Computed values

crystal  space group  system  theory  remark  result  observed
Heusler NbNi2Sn  -  -  N12  -  elastic tensor component C44 78.88 GPa; polycrystalline Poisson's ratio ν (Hill average) 0.381; aggregate compressional wave velocity VP 5.104 km s⁻¹; polycrystalline transverse sound velocity 2.240 km s⁻¹; θD from elastic constants 309.9 K  Debye temperature = 208 K (calorimetric, low-temperature specific heat)
Pb5Se4Te  P63/mmc, No. 194  -  hybrid DFT (HSE06)  doubtful: it includes the strain energy of another functional's geometry  ΔE vs. P3m1 order -0.786 meV per atom  -
Mo3S2Se6W  P-6m2, No. 187  -  HSEsol  -  calculated minimum vertical band gap 1.040 eV  -
C8Si5Ti3  P3m1, No. 156  -  DFT (PBEsol)  -  electron band mass 1.36 m_e  -
rock-salt LaN  Fm-3m  -  DFT (LDA)  -  volume per atom 17.7 Å³/atom  volume = 18.50 Å³/atom (diffraction)
AgFeSe4Sn  Imma, No. 74  +2% biaxial strain in the (001) plane  hybrid DFT (HSE06)  -  magnetic moment per atom 0.14 μB/atom  -
S2Se4Te2VW3  P3m1, No. 156  -  HSEsol  -  maximum site-projected spin moment 1.283 μ_B  -
Au4Ga3Pb3  P3m1, No. 156  -  DFT (PBEsol)  -  heat of formation -0.11 eV/atom  -
Ca2MgGeN  P4/mmm  -  SevenNet-l3i5 (machine-learned potential)  -  elastic tensor component C44 44.51 GPa; polycrystalline Poisson's ratio ν (Hill average) 0.241; aggregate compressional wave velocity VP 6.243 km s⁻¹; polycrystalline transverse sound velocity 3.646 km s⁻¹; θD from elastic constants 443.9 K  -
AgNi2Sn  Ama2, No. 40  at 4 GPa  DFT (r2SCAN)  -  volume per atom 14.2 Å³/atom  -
Ca2GaInN2  P4mm, No. 99  -  RPA@r2SCAN  -  heat of formation -0.68 eV/atom  -
SbSe3Sn2Te  C2, No. 5  -  vdW-DF-C09  -  calculated band gap 0.00 eV  -
TiTaFeIr  F-43m  -  DFT (r2SCAN)  -  bulk modulus B 222 GPa  -
BFe2  I4/mcm, No. 140  +2.4% biaxial strain in the (001) plane  TM  -  N(E) within ~0.2 eV of EF 0.644 states/eV per atom; degree of spin polarisation around EF -11.53 %; maximum site-projected spin moment 2.045 μ_B  unstrained BFe2 (tetragonal CuAl2-type, I4/mcm): ordered moment = 1.9 μB (for Fe)
O8S2TlV  C2/m, No. 12  -  DFT (PBEsol)  -  heat of formation -1.63 eV/atom  -
Nb9Ti  P4/mmm, No. 123  -  DFT (PBEsol)  -  volume per atom 17.4 Å³/atom  -